1. Y3PdGa3 [C2/m]: r2SCAN electrons per atom (filled shells, Ga 4p) 2.4, band centre from the Fermi level (filled shells, Ga 4p) -1.93 eV
2. Y3Sc3RuTe2 [P-62m]: r2SCAN density 5.68 g/cm³
3. Nb14VPt [P4/mmm]: r2SCAN volume 18 Å³ per atom
4. Sr4Ca4CuCo7O24 [Cm]: r2SCAN+U mean Bader basin volume (Sr) 14.6 Å³, mean Bader basin volume (Ca) 11.5 Å³, mean Bader basin volume (Cu) 7.5 Å³, mean Bader basin volume (Co) 6.7 Å³, mean Bader basin volume (O) 11.6 Å³
5. GdAgZnP2 [P3m1]: r2SCAN electron mass (in the ab plane) 0.53 m_e, electron mass (along c) 0.48 m_e
6. Th6PdSb2 [P-62m]: r2SCAN+rVV10 interband ε2 (3 eV) 9.8, interband ε2 (5 eV) 9.4
7. K2SrPbF8 [P2/m]: r2SCAN mean Bader charge (K) 0.90 e, mean Bader charge (Sr) 1.73 e, mean Bader charge (Pb) 2.50 e, mean Bader charge (F) -0.75 e
8. Cs3RbW2S8 [P-3m1]: HSE06 computed least direct gap 3.06 eV, computed band gap with spin-orbit coupling 3.03 eV, computed least direct gap with spin-orbit coupling 3.05 eV
9. CsVF3 [Pm-3m]: r2SCAN+U electron effective mass 2.50 electron masses
10. FeAgGa [P4/nmm]: r2SCAN electrons per atom (filled shells, Fe 3d) 6.8, band centre from the Fermi level (filled shells, Fe 3d) -2.51 eV, electrons per atom (filled shells, Ag 4d) 9.8, band centre from the Fermi level (filled shells, Ag 4d) -5.22 eV, electrons per atom (filled shells, Ga 4s) 1.2, band centre from the Fermi level (filled shells, Ga 4s) -7.33 eV
11. Nb4AgGaC2 [P-6m2]: r2SCAN mean Bader charge (Nb) 1.29 e, mean Bader charge (Ag) -0.69 e, mean Bader charge (Ga) -0.69 e, mean Bader charge (C) -1.89 e
12. AlRhO2 [P63/mmc]: HSE06 sizes of the largest moments within atomic spheres (Rh) 0.26 μB
13. K2Ca2WO6 [C2/m]: r2SCAN shifted to the HSE06 gap refractive index at 589 nm (nearly perpendicular to the ab plane) 1.83, refractive index at 589 nm (at 6° from a) 1.89, refractive index at 589 nm (along b) 1.90
14. Ag7Zn2InSb2 [Cmmm]: r2SCAN absorption of a small sphere in water (400 to 700 nm) 14 μm²/μm³, absorption of a small sphere in water (700 to 1350 nm) 3.5 μm²/μm³
15. Tl2TiF6 [P-3m1]: HSE06 computed least direct gap 5.23 eV, computed band gap with spin-orbit coupling 5.10 eV, computed least direct gap with spin-orbit coupling 5.22 eV
16. TlAuPaTe3 [P21/m]: r2SCAN+rVV10 nearest neighbours (Au–Te) 2.78 Å, nearest neighbours (Pa–Te) 3.01 Å, nearest neighbours (Tl–Te) 3.41 Å
17. In3AlP4 [P-43m]: GW (G₀W₀@r2SCAN) computed least direct gap 2.11 eV, quasiparticle weight at valence top 0.76, quasiparticle weight at conduction bottom 0.78, computed band gap with spin-orbit coupling 2.09 eV, computed least direct gap with spin-orbit coupling 2.09 eV; vs experimental value: In3AlP4 (alloy, P63mc): band gap = 2.05 eV (nanostructure, 300 K, cathodoluminescence)
18. Ni5O8 [C2/m]: r2SCAN+U electron mass (at 23° from the normal to the ab plane) 0.97 m_e, electron mass (along b) 2.5 m_e, electron mass (at 23° from a) 3.7 m_e
19. K2H2Se [C2/c]: r2SCAN electrons per atom (filled shells, K 3p) 6.0, band centre from the valence band top (filled shells, K 3p) -13.36 eV, electrons per atom (filled shells, H 1s) 1.0, band centre from the valence band top (filled shells, H 1s) -7.04 eV, electrons per atom (filled shells, Se 4p) 5.4, band centre from the valence band top (filled shells, Se 4p) -0.23 eV
20. Na2NiCrF7 [Imma]: r2SCAN+U shifted to the HSE06 gap refractive index at 589 nm (along a) 1.49, refractive index at 589 nm (along b) 1.48, refractive index at 589 nm (along c) 1.47
21. In3Ga5 [P4/mmm]: r2SCAN electrons per atom (filled shells, In 5s) 1.3, band centre from the Fermi level (filled shells, In 5s) -4.56 eV, electrons per atom (filled shells, In 5p) 1.7, band centre from the Fermi level (filled shells, In 5p) -3.80 eV, electrons per atom (filled shells, Ga 4s) 1.3, band centre from the Fermi level (filled shells, Ga 4s) -5.09 eV
22. SrRhN [P42/mmc]: r2SCAN width of hyperbolic range 0.55 eV, mean interband ε2 from 800 to 2500 nm 10
23. CuC10O2N2H8S2 [P-1]: r2SCAN+rVV10 elastic constant (C24) 1.7 GPa, elastic constant (C25) -2.6 GPa, elastic constant (C26) 0.0 GPa, elastic constant (C34) 2.6 GPa, elastic constant (C35) -4.9 GPa, elastic constant (C36) -3.4 GPa
24. Hf2Ru5AlB2 [P4/mbm]: r2SCAN permittivity at 633 nm (ε1) 9.9, permittivity at 633 nm (ε2) 13
25. Rb2KNaI4 [P2/m]: r2SCAN+rVV10 electron mass (at 9° from the normal to the ab plane) 0.33 m_e, electron mass (across that direction) 0.34 m_e
26. LaCuZnAs2 [P3m1]: HSE06 computed least direct gap 1.08 eV, computed band gap with spin-orbit coupling 0.41 eV
27. Ba4Mg3Au [P4/mmm]: r2SCAN shear modulus 10.9 GPa, Young's modulus 27.7 GPa, Poisson ratio 0.27, density 4.37 g/cm³, hydrostatic bulk modulus 20.0 GPa, universal anisotropy index 0.62
28. BaSc2P2 [P-3m1]: r2SCAN+rVV10 nearest neighbours (Sc–P) 2.62 Å, nearest neighbours (Ba–P) 3.33 Å
29. Pd3SbO8 [R-3m]: r2SCAN colour CIELAB (L*) 61, colour CIELAB (a*) -1, colour CIELAB (b*) -2, colour CIELAB (C*) 2
30. CaCuGe3 [P2/m]: r2SCAN resistivity times mean free path along worst axis 56.6 ×10⁻¹⁶ Ω m²
31. YMg2Au [F-43m]: r2SCAN states at the Fermi level 0.41 per eV per atom
32. NaSm2US6 [R3]: r2SCAN+rVV10 sizes of spin moments without 4f moments (with spin-orbit coupling, U) 1.13 μB